Simulation summary

[r2SCAN] BaLa2PdO5 [P4/mbm]: V/N = 15.7 A^3/atom
[HSE06] triclinic Ag2HgSnTeSe3 [P1]: computed band gap = 0.57 eV
[r2SCAN] hexagonal TbNi2Ir3 [P6/mmm], (21-32) slab, non-spin-polarized: γ_surf = 2.32 J m-2
[r2SCAN] rhombohedral Cr2Ta2O11 [R-3m], (0001) slab, non-spin-polarized: γ_surf = 0.08 J m-2
[HSE06] triclinic Sr2Bi4Ti5O18 [P1]: computed minimum direct energy gap = 3.88 eV, computed E_gap with SO coupling = 3.52 eV, crystallographic density Dx = 6.93 g cm⁻³, formation energy ΔEcp relative to the most competing phases = 4 meV/atom
[perturbation theory (r2SCAN)] Zn2Ge2AsP3 [C2]: ε∞ (AMSET input) = 11.2
[r2SCAN+rVV10] orthorhombic GaAlO3 [Pna2_1]: G-modulus = 93 GPa, elastic modulus (E) = 244 GPa
[r2SCAN] monoclinic Pd8AuTe2 [C2/m]: G-modulus = 28 GPa, elastic modulus (E) = 77 GPa
[PBEsol] orthorhombic YSc2Rh [Pnma]: formation energy from the elements = -0.50 eV atom⁻¹
[HSE06] orthorhombic CuMnVO4 [Cmcm]: site magnetic moment (max.) = 4.25 μ_B, saturation magnetisation μ_0M_s = 0.00 T, energy of the lowest non-ferromagnetic order relative to the ferromagnetic state = -11 meV per magnetic atom
[r2SCAN] orthorhombic YWC2 [Pnma], (101) slab: workfunction = 2.70 eV
[time-dependent r2SCAN] B2 HfCo [Pm-3m]: main EELS peak energy (TDDFT) = 19.6 eV
[HSE06] Cu2ZnSiSe4 [Pmn21]: birefringence at 248 nm from the HSE06 band structure = 0.166, 248 nm refractive index calculated with the HSE06 hybrid functional = 2.88
[r2SCAN] monoclinic digallium trisulfide: a-axis lattice thermal conductivity at 300 K (r2SCAN, phonon BTE) = 8.01 W m-1 K-1, κph(300 K) parallel to b from the Peierls–Boltzmann equation at the r²SCAN level = 6.42 W m-1 K-1, lattice thermal conductivity along the c axis at 300 K (BTE, r2SCAN) = 10.76 W m-1 K-1, cutoff MFP giving half of the total lattice thermal conductivity at 300 K by the BTE with the r2SCAN meta-GGA = 100.6 nm, direction-averaged phonon thermal conductivity of the isotopically pure crystal at 300 K from the Boltzmann transport equation with r2SCAN = 8.09 W m-1 K-1, relative weight of four-phonon processes in the scattering of heat-conducting phonons at 300 K (r2SCAN Boltzmann transport) = 10.5 %
[AMSET (on r2SCAN's bands)] monoclinic Na5ReO6 [C2/m]: μe in the photodiode = 2.5 cm2/V·s, mobility μp of holes in the photodiode material = 0.2 cm2/V·s
[r2SCAN] monoclinic strontium gallate [P2_1/c], (10-1) slab: γ_surf = 1.19 J m-2
[r2SCAN] trigonal Nb3Fe8Al [P3m1]: crystallographic density Dx = 7.79 g cm⁻³, formation energy ΔEcp relative to the most competing phases = 42 meV/atom, cohesive energy Ec = 5.09 eV atom⁻¹, DOS(EF) = 0.76 per eV per atom
[r2SCAN] Y3MgIn2 [P-3m1]: crystallographic density Dx = 5.42 g cm⁻³, formation energy ΔEcp relative to the most competing phases = 7 meV/atom, cohesive energy Ec = 3.65 eV atom⁻¹, DOS(EF) = 0.53 per eV per atom
[the bands' velocities (r2SCAN, with PBEsol's spin-orbit correction)] RhSn2 [I4/mcm]: Drude plasma energy at the r2SCAN level, with any correction for the spin-orbit interaction = 4.88 eV
[r2SCAN] β-Ta [P42/mnm]: relative spread of the superconducting gap Δk across the Fermi surface in r2SCAN = 28 %, r2SCAN superconducting coherence length in the clean limit = 51 nm, defect-free London length λL with the r2SCAN functional = 136 nm, λ⟨ω²⟩ (r2SCAN) = 128 meV², ω_log = 11.9 meV
[HSE06] trigonal Y2ScN3 [P-3m1]: computed band gap = 0.99 eV
[r2SCAN] tetragonal ordered Mg0.25Hg0.5Cd0.25Te [I-42m]: r2SCAN Boltzmann-transport lattice thermal conductivity κl along the best-conducting direction at 300 K = 0.88 W m-1 K-1
[r2SCAN+rVV10] NaCl-type barium monoselenide: formation energy from the elements = -2.40 eV atom⁻¹ [experiment: formation enthalpy -89 kcal/mol (298.15 K)]
[PBEsol] CuSn2As3 [Cc]: bulk modulus B0 = 63 GPa
[r2SCAN+rVV10] wurtzite magnesium selenide [P6_3mc]: lowest optical phonon frequency at Γ = 59 cm-1, highest Γ-point phonon frequency including LO–TO splitting = 347 cm-1, mean polar phonon frequency = 274 cm-1
[strained cells' stresses (r2SCAN+U)] TiGe2O6 [C2/c]: longitudinal elastic constant cl (input to AMSET) = 169 GPa
[r2SCAN] PbBeGeO4 [P63]: formation energy from the elements = -2.01 eV atom⁻¹
[r2SCAN+D3] rhombohedral SbSiTe3 [R-3]: crystallographic density Dx = 5.46 g cm⁻³, formation energy ΔEcp relative to the most competing phases = -25 meV/atom
[r2SCAN+rVV10, at 300 K with vibrations] α-tin(II) oxide: equilibrium volume at 300 K (r2SCAN + phonons) = 17.48 A^3/atom [experiment: volume 17.48 Å³/atom (diffraction)]
[r2SCAN+rVV10] hexagonal CaNi3Zn2 [P6/mmm]: V/N = 14.4 A^3/atom
[HSE06] monoclinic CsAsOF4 [P2_1/c]: computed minimum direct energy gap = 6.47 eV, computed E_gap with SO coupling = 6.47 eV
[r2SCAN] Zn4InGaO7 [P63/mmc], (11-21) surface: γ_surf = 1.27 J m-2